According to SCAN0, Ni2SiO4 (Fd-3m) (remark: doubtful: the step to a band edge, which was taken from another method's bands, may not hold here) has a theoretical widest gap near the Fermi level of 6.389 eV and a theoretical gap between filled and empty levels of 6.389 eV.
According to HSE06, Sb substituting for In in chalcopyrite CuInSe2 (I-42d) (1 in 8) has a theoretical widest gap near the Fermi level of 0.445 eV and a theoretical gap between filled and empty levels of 0.445 eV. In the lab, undoped CuInSe2 (chalcopyrite, I-42d) shows a band gap of 1.04 eV (single crystal, 300 K, spectroscopic ellipsometry).
At the r²SCAN+D3(BJ)-ATM level, the neutral Se vacancy (site 5 of 8) in triclinic Sn4ZrS2Se8 (#1) (simulation box of 30 atoms) shows a theoretical widest gap near the Fermi level of 0.537 eV and a theoretical gap between filled and empty levels of 0.000 eV.
According to DD-PBE0, a Si dopant on a Zn site in 2H-zinc selenide (substituted fraction x = 1/18) has a theoretical widest gap near the Fermi level of 1.508 eV and a theoretical gap between filled and empty levels of 1.508 eV. Experimentally, undoped ZnSe (wurtzite, P63mc) has a band gap of 2.8 eV (300 K, direct).